DFT results

We ran DFT-PBE on Co3Fe (#221) and found that its bulk modulus B_0 is 202 GPa.
We ran r²SCAN+rVV10 on hafnium pentatelluride (#63) and found that its bulk modulus B_0 is 25 GPa.
We ran DFT-PBEsol on Ir3Pd (#221) and found that its bulk modulus B_0 is 337 GPa.
We ran DFT-PBE on zinc-blende HgSe (F-43m) and found that its bulk modulus B_0 is 43 GPa. In experiments on it, the bulk modulus is 51.66 GPa (ultrasonic elastic constants).